compound & space group & case & functional & remark & result & lab value \\
\hline
Bi2Mn2Ca(11-1) surface & #11 & - & band alignment (HSE06, as a correction to r2SCAN+rVV10) & about 0.4 eV less on a face of like energy & minimum band offset relative to GaAs (HSE06) -1.30 eV; hybrid-functional (HSE06) hole barrier ΔE_v from GaAs for the most stable surface -1.30 eV & - \\
CdCN2 & #166 & - & the study of doping limits (r2SCAN, against HSE06's band edges) & - & n-type doping limit below the conduction band minimum 1.03 eV; p-type Fermi-level pinning energy above the valence-band maximum 0.54 eV & - \\
In3AsO7 & #11 & - & r2SCAN & - & net magnetic moment μ 0.00 μB per atom & - \\
Pt3Cd & Cmmm & (100) surface & r2SCAN & - & surface energy 1.49 J m⁻² & - \\
Nb8Ti4Zn3Pb16CaO48 & #8 & - & r2SCAN & - & ρ_calc 7.82 g cm⁻³; energy relative to competing phases 40 meV atom⁻¹; cohesive energy of the solid 5.46 eV/atom & - \\
Tl6Sr5Na & #71 & - & r2SCAN & - & bulk modulus 28 GPa & - \\
CdMg2S3 & #36 & - & r2SCAN+rVV10 & - & bulk modulus 61 GPa & - \\
V3CaO6(110) surface & #71 & - & learned potential, on a structure that it relaxed and DFT didn't & - & MLIP adsorption energy of H (MLIP-relaxed structure, no DFT relaxation) 0.00 eV & - \\
InMgHo & #189 & - & r2SCAN & - & average vacancy-set energy 1.76 eV & - \\
Rh6CaAs4 & #187 & - & r2SCAN & - & modulus of rigidity 67 GPa; modulus of elasticity in tension 179 GPa & - \\
Ni4TbAs2 & #136 & - & r2SCAN & - & ρ_calc 9.28 g cm⁻³; energy relative to competing phases 9 meV atom⁻¹; electronic DOS g(E_F) 0.73 per eV per atom & - \\
rock-salt GaTe & Fm-3m & (111) surface & r2SCAN & - & surface energy 0.18 J m⁻² & - \\
CrPrO3 & #62 & - & HSE06 & 4f levels left out & calculated energy band gap 4.41 eV & band gap 3.2 eV (powder, diffuse reflectance) \\
WYN2(112) surface & #62 & - & r2SCAN & - & surface energy 1.84 J m⁻² & - \\
TiZn2O4 & #74 & - & r2SCAN & - & bulk modulus 177 GPa & TiZn2O4 (alloy, Fd-3m): bulk modulus 162 GPa (synchrotron XRD in a diamond-anvil cell) \\
SnRu & #198 & - & HSE06 & - & calculated minimum direct band gap 0.54 eV & - \\